| compound | symmetry | case | functional | remark | result | lab value |
|---|---|---|---|---|---|---|
| SiGeO4 | P1, No. 1 | - | r2SCAN+D3(BJ)-ATM | doubtful: it includes the strain energy of another functional's geometry | ΔE_mix vs. C2/c SiO2 and C2/c GeO2 11.54 meV/atom | - |
| NaLu2NbO6 | R3 | - | DFT-HSE06 | doubtful | reciprocal of the direction-averaged inverse hole effective mass 3.194 m0 | - |
| SrPd2Al | Pmmn, No. 59 | - | DFT-r2SCAN | - | lattice parameter a 4.281 Å; b-axis lattice constant 6.936 Å; c lattice constant 5.955 Å; crystallographic density Dx 6.150 g/cm³; average nearest-neighbor distance 2.718 Å | - |
| LiPdP | F-43m, No. 216 | on the lattice of CuPdP | HSE12s | - | electronic density of states near the Fermi level (within about 0.2 eV) 0.430 states/eV per atom; mean Fermi velocity ⟨vF⟩ 8.737 10⁵ m/s | - |
| GaAl5As6 | P-4m2 | - | B1WC | - | calculated minimum direct band gap 2.147 eV | - |
| Ge3Si7 | Imm2, No. 44 | +1% uniaxial strain along [010], other dimensions held | DFT-PBEsol | - | minimum optical phonon frequency ω_min at the Γ point (imaginary modes negative) 76.65 1/cm | - |
| NbRh3Cd2 | P4/mmm | - | DFT-r2SCAN | - | E_form -0.34 eV atom⁻¹ | - |
| Sn2GeC5 | P3m1, No. 156 | - | DFT-PBEsol | - | average volume per atom 12.5 Å3/atom | - |
| Hf3C2N | P-3m1, No. 164 | - | DFT-PBEsol | - | bulk modulus B 259 GPa | - |
| Sc2AuAl3 | R-3m, No. 166 | - | rSCAN | - | calculated bandgap 0.00 eV | - |
| B11 TiCu | - | -1.2% biaxial strain in the (100) plane | optB88-vdW | - | electronic density of states near the Fermi level (within about 0.2 eV) 0.616 states/eV per atom; mean Fermi velocity ⟨vF⟩ 3.849 10⁵ m/s; E_strain 2.344 meV/atom; ⟨σ∥⟩ (tension positive) -2.097 GPa | - |
| NbRu5Si4 | P4/mmm, No. 123 | - | r2SCAN+SOC | doubtful: it includes the strain energy of another functional's geometry | E_form -0.61 eV atom⁻¹ | - |
| RbIrS2 | R-3m, No. 166 | - | DFT (LDA) | - | minimum optical phonon frequency ω_min at the Γ point (imaginary modes negative) 88.54 1/cm | - |
| IrPdGe | P-62m | - | SevenNet-l3i5 (machine-learned potential) | - | bulk modulus B 179 GPa | - |
| Sc3Pb | P63/mmc, No. 194 | - | HISS | - | average volume per atom 23.6 Å3/atom | - |
| α-elemental tin | Fd-3m, No. 227 | at 2 GPa | GFN1-xTB (tight binding) | - | average volume per atom 33.3 Å3/atom | Sn (Fd-3m) at ambient pressure: volume 34.19 Å³/atom (diffraction) |
| MoCo2NiAl2 | I4mm, No. 107 | - | DFT-PBEsol | - | E_form -0.41 eV atom⁻¹ | - |
| kesterite Cu2CdGeSe4 | I-4 | - | DFT-PBEsol | - | calculated bandgap 0.00 eV | Cu2CdGeSe4 (α, stannite type, I-42m): band gap 1.2 eV |
| TiGe | Cmcm, No. 63 | - | r2SCAN+rVV10 | - | average volume per atom 17.8 Å3/atom | - |
| SrTeF6 | C2/m, No. 12 | - | DFT-PBEsol | - | E_form -2.77 eV atom⁻¹ | - |
| Ba2Au | P-3m1, No. 164 | +4.5% shear strain between [11-20] and [0001] | DFT-PBEsol | - | electronic density of states near the Fermi level (within about 0.2 eV) 0.780 states/eV per atom; mean Fermi velocity ⟨vF⟩ 4.365 10⁵ m/s; E_strain 1.274 meV/atom; shearing stress 0.197 GPa | - |
| Cd3HgZn2TeSe5 | Cm, No. 8 | - | HSEsol | - | average volume per atom 27.0 Å3/atom | - |
| CsLiSnCl6 | P312 | - | OFR2 | doubtful | reciprocal of the direction-averaged inverse hole effective mass 4.718 m0 | - |
| rhombohedral perovskite lanthanum aluminum oxide | - | -1% uniaxial strain along [11-20] | HSE06+BSE | - | real part of the complex refractive index at 589 nm with excitonic effects 2.165 | unstrained LaAlO3 (R-3c): refractive index 2 (at 1240 nm, spectroscopic ellipsometry) |